First-principles data

[optB88-vdW] Zr3Si3N8 (P-6, No. 174), lattice parameters set to Ge3Si3N8 values (remark: doubtful): hole mass (harmonic mean over directions) = 0.795 m_e
[PBEsol] BaCoSO (Cmcm, No. 63), collinear AFM, moments changing sign from one (001) plane to the next: density = 5.582 g/cm³, mean distance to the nearest neighbour = 2.219 Å
[B3LYP] zinc-blende GaP (F-43m): calculated smallest direct gap = 2.984 eV [measured: smallest direct gap 2.78 eV (E0 end point of the alloy series)]
[PBE] L12 NbRu3, pressure: 10 GPa: calculated band gap = 0.00 eV [measured: NbRu3 (phase not stated) at ambient pressure: band gap 0 eV (a metal, no gap)]